Computed values

DFT-PBEsol gives a neutral missing H atom (V_H) in TlBaSiH (P3m1) (supercell of 36 atoms) a maximum atomic displacement in the host lattice of 0.144 Å.
DFT-PBEsol predicts that Ga6InAlP4As4 (P1) has a volumetric mass density of 4.637 g/cm³, an average nearest-neighbor distance of 2.390 Å, a unit cell dimension a of 6.863 Å, a lattice constant b of 7.923 Å, a lattice parameter c of 7.931 Å and a mean bond length at the In site for 4-fold coordination of 2.541 Å.
DFT-PBE gives a neutral Pt-on-Zr antisite in Zr3PtS8 (R-3m) (24-atom cell) a mean radial displacement of the defect's first coordination shell (positive outward) of -0.144 Å and a maximum atomic displacement in the host lattice of 0.175 Å.
BLYP predicts that spinel cadmium orthosilicate has a formation energy per atom of -1.73 eV/atom.
PBE+D3(BJ) predicts that a neutral missing O atom (V_O) (site 2 of 3) in Nb2PdO3S3 (Cm) (relative to the pure elements, supercell of 27 atoms) has an energy of formation of 2.91 eV.
WC gives Ti2LaKO6 (Fm-3m) a hole eff. mass (directional harmonic avg.) of 1.184 m_0, a Voigt–Reuss–Hill shear modulus of 117.5 GPa, a Hill Young's modulus EH of 294.0 GPa, a c11 of 362.3 GPa, a c12 of 114.2 GPa and a c44 of 113.3 GPa.
DFT-PBE gives a neutral missing Ba atom (V_Ba) in AlLaBaO4 (I4mm) (relative to the pure elements, supercell of 35 atoms) (remark: doubtful: it includes the strain energy of another functional's geometry) an energy of formation of 7.86 eV.
r2SCAN+D3(BJ) predicts that delta-GaSe (P63mc) has a hole eff. mass (directional harmonic avg.) of 0.309 m_0. Measurements on GaSe (P63mc) find a hole mass of 2.16 m_e (film, 1 layer, in the basal plane, room-temperature ARPES).
PBE+D3(BJ) predicts that a neutral missing Cd atom (V_Cd) in ZnCdMgO3 (P3m1) (supercell of 24 atoms) has a total magnetic moment per cell of 2 μ_B and a maximum spin magnetic moment on a single atom of 0.294 μ_B.
rev-vdW-DF2 predicts that TiMnSe3 (R3m) (remark: not the ground state) has an average DOS within approximately ±0.2 eV of the Fermi level of 0.656 states/eV per atom, a near-EF spin polarization of 45.21 % and a maximum spin magnetic moment on a single atom of 3.866 μ_B.
PBE+D3(BJ) predicts that Sb on the Se site (Sb_Se) (next to 3 Hf) in ZrHfS3Se (P3m1) (site fraction 1/6) has a unit cell dimension a of 3.631 Å, a lattice parameter c of 23.52 Å, a mean distance between the dopant and its 3 nearest neighbours of 2.934 Å and a ΔV/V (per-atom volumes) of 0.380 %.
DFT-PBEsol predicts that Si on the Al site (Si_Al) (next to 2 Al, 3 As and 3 P) in Al4In2PAs5 (P3m1) (site fraction 1/12) has an energy of substitution of 0.93 eV.
MACE-MPA-0 (machine-learned potential) gives a neutral missing O atom (V_O) (site 1 of 2) in Hf2SrBaO6 (Cmmm) (relative to the pure elements, supercell of 30 atoms) an energy of formation of 6.46 eV.
DFT-PBEsol predicts that the (100) surface of WGeSi (Cmmm) (9.2 Å film) has an E_vac − EF of 4.50 eV.
PW91 predicts that Ti2SiGe (C2/m) (remark: doubtful: it includes the strain energy of another functional's geometry) has a formation energy per atom of -0.47 eV/atom.
PBE+D3(BJ) gives a two-dimensional (2D) nanosheet of AlCuI4 (C2/m) (2-layer slab) a computed minimum vertical band gap of 0.786 eV.
PET-MAD-S 1.6 (machine-learned potential) gives wurtzite InN (P63mc) a V/N of 15.5 Å3/atom. When it is measured, the volume is 15.39 Å³/atom (diffraction).
DFT-r2SCAN gives Sb on the Te site (Sb_Te) in a sheet of indium monotelluride (InTe) (site fraction 1/18) a total magnetic moment per cell of 1 μ_B and a maximum spin magnetic moment on a single atom of 0.208 μ_B.
HSEsol predicts that a neutral missing N atom (V_N) (site 2 of 2) in beta-silicon nitride (supercell of 28 atoms) (remark: doubtful) has a computed widest band gap in the vicinity of the Fermi level of 1.994 eV, a total magnetic moment per cell of 0.000 μ_B and a maximum spin magnetic moment on a single atom of 0.000 μ_B. Measurements on undoped Si3N4 (amorphous) find a band gap of 5.0 eV (298 K).
DFT-HSE06 predicts that the hexagonal chromium disilicide(0001) surface (10.5-Å-thick slab) has a VBM depth below vacuum of 4.23 eV.
vdW-DF-cx predicts that Si on the In site (Si_In) (next to 3 P and 1 Sb) in In4PAsSb2 (R3m) (biaxial ε∥ = -0.5% on (0001), 25% Si) (remark: doubtful) has an average DOS within approximately ±0.4 eV of the Fermi level of 0.202 states/eV per atom.
MACE-MPA-0 (machine-learned potential) predicts that RbCsH4P2O8 (Pm) has a formation energy per atom of -2.01 eV/atom.
rev-vdW-DF2 gives a two-dimensional (2D) nanosheet of lead(II) iodide (PbI2) (Cmce) (2-layer slab) an electron affinity χ of 4.04 eV.
BLYP gives B on the C site (B_C) (site 2 of 4) in NbSi3C4 (P3m1) (site fraction 1/16) (remark: doubtful: it includes the strain energy of another functional's geometry) an energy of substitution of 0.73 eV.